Crystal & Symmetry & System & Theory & Remark & Theoretical electronic band gap [eV] & experimental value \\
\hline
tetragonal U$_{4}$Ir$_{4}$TlIn intermetallic & P4/m & (001) plane strained biaxially by +2.25% & DFT-r2SCAN & - & 0.00 & - \\
Eu₂MnH₆ & P-3m1 & - & DFT-HSE06 & doubtful & 1.07 & - \\
Co7Ni2Cu & P3m1 & -3.6% uniaxial strain along [0001], other dimensions held & DFT-PBEsol & - & 0.00 & - \\
rock-salt HgSe & Fm$\bar{3}$m & at 4.5 GPa & DFT-r2SCAN & - & 0.00 & HgSe (F-43m) at ambient pressure: band gap 0.0 eV (zero-gap material) \\
LiLaSe₂ & R-3m & - & DFT-r2SCAN & - & 2.16 & - \\
rhombohedral scandium hafnium nitride (Sc$_{3}$Hf$_{2}$N$_{4}$) & R$\bar{3}$m & +1% [0001] uniaxial strain, lateral dimensions fixed & DFT-HSE06 & - & 0.00 & - \\
orthorhombic SnSi$_{2}$O$_{6}$ & C222 & under biaxial strain of +2.4% in the (001) plane, other dimensions fixed & mBJ & - & 5.51 & - \\
cubic rhodium silicide (Rh$_{7}$Si) & Fm$\bar{3}$m & - & N12 & - & 0.00 & - \\
Cs₂InBiI₆ & Fm3̄m, No. 225 & +3% (111) biaxial strain, out-of-plane dimension fixed & DFT-r2SCAN & - & 0.92 & - \\
C19H14F6N2 & P-1 & - & DFT (LDA) & doubtful: the cell isn't fully relaxed & 1.59 & - \\
orthorhombic Hg$_{2}$SnSiP$_{4}$ & Fmm2 & - & DFT-PBEsol & - & 0.00 & - \\
LiNbO3-type LiTaO$_{3}$ & - & applied [0001]–[11$\bar{2}$0] shear of +2.25% & DFT-HSE06 & - & 5.29 & unstrained LiTaO3 (R3c): band gap 4.53 eV (powder, diffuse reflectance) \\
La4AgS7 & C2/m & +2.4% biaxial strain in the (010) plane & DFT-PBEsol & doubtful: a missing or small moment may come from starting with too little spin, or none & 0.00 & - \\
cubic rhenium cobalt silicide (ReCo$_{2}$Si) & Fm$\bar{3}$m & - & DFT-HSE06 & - & 0.00 & - \\
tetragonal molybdenum silicide (MoSi$_{2}$) & P4/mmm & in the unit cell of FeSi$_{2}$ & WC & - & 0.00 & - \\
orthorhombic FeCN$_{2}$ & Cmcm & - & DFT-HSE06 & doubtful & 1.64 & - \\
tetragonal RuAg$_{7}$ intermetallic & I4/mmm & - & PBEsol+DMFT & - & 0.00 & - \\
PbTi2GeO6 & Fm-3m & at 8 GPa & GW (G0W0@HSE06) & - & 3.19 & - \\
hexagonal GeSe & P6$_{3}$/mmc & (10$\bar{1}$0) plane strained biaxially by +2.4% & SCAN & - & 0.00 & unstrained GeSe (orthorhombic, Pnma): band gap 1.16 eV \\
monoclinic Hf$_{2}$PtS$_{2}$Se$_{4}$ & Cm & uniaxial strain ∥ [001]: +1% & rev-vdW-DF2 & - & 0.67 & - \\
CuGaO2 & Pm & - & DFT-HSE06 & - & 0.00 & CuGaO2 (phase not stated): optical gap 3.6 eV (direct absorption edge, at F and L points) \\
α-NbO$_{2}$ & - & - & DFT-HSE06 & - & 1.51 & band gap 0.88 eV \\
Pt2ZrS3Te3 & P3m1 & on the lattice of Hf2ZrS3Te3 & DFT-HSE06 & - & 0.00 & - \\
Pt5AgSe & P4/mmm & - & DFT-HSE06 & - & 0.00 & - \\
trigonal Ta$_{2}$TiGe$_{3}$C$_{6}$ & P3m1 & - & DFT-PBEsol & - & 0.00 & - \\
Ta3VRh2 & Fmm2 & - & HISS & - & 0.00 & - \\
thortveitite (Sc$_{2}$Si$_{2}$O$_{7}$) & - & at 7.5 GPa & DFT-r2SCAN & - & 5.13 & - \\
rhombohedral C$_{4}$Cl$_{3}$CoO$_{4}$Si & R3 & - & HISS & - & 6.05 & - \\
cubic V$_{7}$Co intermetallic & Pm$\bar{3}$ & - & DFT-HSE06 & - & 0.00 & - \\
monoclinic In$_{2}$Ga$_{4}$Te$_{3}$S$_{3}$ & Cm & - & N12 & - & 1.21 & - \\
WMn2GaB4 & Pmmm & - & DFT (LDA) & - & 0.00 & - \\
hexagonal Ba$_{3}$As$_{2}$Sb & P$\bar{6}$2m & (10$\bar{1}$0) plane strained biaxially by -3.6% & GW (G0W0@r2SCAN) & - & 1.04 & - \\